Cu3VTe2S2 (space group Cmm2) / r2SCAN+rVV10 / κ_L along a at 300 K (BTE, r2SCAN) 9.14 W/m·K / lattice thermal conductivity along the b axis at 300 K (BTE, r2SCAN) 8.82 W/m·K / r2SCAN BTE lattice thermal conductivity along c at 300 K 7.97 W/m·K / MFP below which phonons contribute 50% of κ_lat at 300 K (r²SCAN, BTE) 119.4 nm / lattice contribution to the thermal conductivity at 300 K (directional average, single isotope per element, r2SCAN + BTE) 8.89 W/m·K / four-phonon contribution to the total scattering rate of heat-carrying phonons at 300 K (BTE, r2SCAN) 13.6 %
NdScO3 (space group P63cm) / r²SCAN / mass density 5.44 g/cm³ / energy above the convex hull of competing phases 71 meV/atom [measured: NdScO3 (perovskite, Pnma): density = 6.122 g/cm³ (from unit-cell volume)]
orthorhombic Ga2 Mo1 Ti3 (space group Cmmm, No. 65) / r²SCAN / average volume per atom 15.6 Å3/atom
orthorhombic C1 Nb1 V2 (space group Cmmm, No. 65) / r²SCAN / spin polarization of the current (negative for minority spin) 0.00 % / minimum plasma frequency over all directions 3.79 eV / free-carrier plasma frequency along the direction where it is highest 4.19 eV / ρλ 12.3 10⁻¹⁶ Ω m² / ρλ along the best axis 10.9 10⁻¹⁶ Ω m² / product of bulk resistivity and mean free path along the least favourable axis 13.3 10⁻¹⁶ Ω m²
hexagonal Mo1 Ru3 (space group P6̄m2, No. 187), (101̄2) slab / r²SCAN / surface energy per unit area 2.98 J/m²
AgGa2AsSe2 (space group I-4m2) / perturbation theory (r2SCAN) / electronic contribution to the dielectric constant as entered in AMSET 9.4
calcite-type vanadium borate (space group R3̄c, No. 167) / r2SCAN+U with independent particles and r2SCAN+U's gap, at long wavelengths / static birefringence Δn (IPA) 0.056 / index of refraction n(λ → ∞) at the independent-particle level 2.16
tetragonal ordered MgSe₀.₂S₀.₈ (space group I4/mmm, No. 139) / Boltzmann equation in r2SCAN / relative coherence contribution to the lattice thermal conductivity at 300 K (BTE, r2SCAN) 6.15 % / lattice thermal conductivity anisotropy ratio κ_max/κ_min at 300 K (BTE, r2SCAN) 1.45 / minimum over directions of the lattice thermal conductivity κ_l at 300 K from r2SCAN Boltzmann transport 5.76 W/m·K / mean relative phonon linewidth at 300 K (BTE, r2SCAN) 2.12 % / isotropic average of the lattice thermal conductivity at 300 K at the r2SCAN level 7.5 W/m·K
γ-tellurium dioxide / HSE06 / calculated smallest direct gap 4.58 eV / calculated band gap including spin-orbit coupling 4.12 eV / mass density 5.37 g/cm³ / energy above the convex hull of competing phases 11 meV/atom [measured: TeO2 (P41212): band gap = 3.58 eV (powder, 295 K, diffuse reflectance); TeO2 (alpha-TeO2 (paratellurite), P41212): smallest direct gap = 3.79 eV (powder, diffuse reflectance spectroscopy); TeO2 (paratellurite, P41212): density = 6 g/cm³ (293 K)]
orthorhombic Cu2 In2 Mg1 S5 (space group C222₁, No. 20), (401) slab / r²SCAN / surface energy per unit area 0.58 J/m²
Heusler Ni2HfAl (space group Fm-3m), (110) surface, no spin / r²SCAN / surface energy per unit area 1.90 J/m²
monoclinic calcium metavanadate (space group C2/m, No. 12), temperature: 300 / HSE06 / κ_L along the highest-κ_L direction (BTE, HSE06, 300 K) 5.88 W/m·K / κ_L,avg (300 K, isotopically pure, BTE, HSE06) 3.65 W/m·K / proportion of heat-carrying phonon scattering due to 4-phonon interactions at 300 K (Peierls-Boltzmann equation, HSE06 hybrid functional) 27.8 % / HSE06 BTE mean free path Λ_50 at 50% thermal conductivity accumulation at 300 K 4.9 nm / lattice contribution to the a-axis thermal conductivity at 300 K (HSE06 + BTE) 2.07 W/m·K / bb component of the lattice thermal conductivity tensor at 300 K (BTE with HSE06 force constants) 5.88 W/m·K
trigonal Al1 O6 Te1 Y1 (space group P312, No. 149) / r²SCAN / average volume per atom 11.9 Å3/atom
monoclinic Mg(IO₃)₂·H₂O (space group P2₁/c, No. 14), (100) slab / r²SCAN (remark: perhaps lowered by a distortion) / surface energy per unit area 0.38 J/m²
orthorhombic O12 P3 Ti2 V1 (space group Cmcm, No. 63) / r2SCAN+U / heat of formation -2.78 eV/atom
monoclinic Ba1 Mn1 O7 P2 (space group P2₁/c, No. 14), element: O, hole: whole / r2SCAN, with a whole hole / O K-edge energy at the first inflection point (full core hole) 535.2 eV / position of the first O K-edge XANES peak (full core hole) 537.1 eV / full-core-hole (FCH) O 1s photoabsorption cross section at the lowest-energy peak 1.723 Mb / position of the most intense feature in the oxygen K-edge spectrum calculated with a full 1s hole 537.1 eV